Computed values

Crystal, Space group, System, Method, Remark, Magnetic moment [μB/atom], measured
Ti4TaCo5, P4/mmm, -, BEEF-vdW, -, 0.53, -
Ru2Co3Ni2, R3m, -, BEEF-vdW, -, 0.82, -
CoCu2Al, C2/m, "(010)-oriented surface, film thickness 4.0 Å", r²SCAN, -, 0.47, -
quaternary Heusler MnRhCoSn, F-43m, "(110) surface, 8.6 Å film", DFT-LDA, -, 1.14, -
LaCrS3, Pnma, -, HSEsol, -, 0.60, -
TiPd4Ni3Ge4, P-42m, "(001)-oriented surface, film thickness 12.8 Å", HISS, -, 0.18, -
MnCo4Pd, P2/m, "(110)-oriented surface, film thickness 4.4 Å", LDA+SOC, -, 1.84, -
NiFe, P2/m, -, HSE, -, 1.85, "Fe0.5Ni0.5 (alloy, Fm-3m): saturation moment per atom 1.69 μB (experimental value quoted from Swartzendruber et al.)"
Mn2FeCo, R3m, "(11-20)-oriented surface, film thickness 4.9 Å", HSEsol, -, 3.15, -
Fe3Co2, P4/mmm, "(110)-oriented surface, film thickness 7.9 Å", r²SCAN, -, 2.45, -
LaNbMnGe2, I-4m2, -, rev-vdW-DF2, -, 0.38, -
BaMnP2S8, P-3, "(11-20) surface, 8.7 Å film", GGA-PBEsol, doubtful, 0.25, -